cubic Ta8CN7 (space group Fm-3m, No. 225) was studied in a Pourbaix diagram (r2SCAN, with tabulated energies of ions and oxides), where its proportion of atoms other than O and H forming aqueous or gaseous species at 0 V and pH 0 equals 50 %, its volume of O-bearing solid corrosion products normalized to the volume of material consumed (pH 0, 0 V) equals 2.0 and its energy above the Pourbaix hull at pH = 0 and E = 0 V equals 1.64 eV/atom.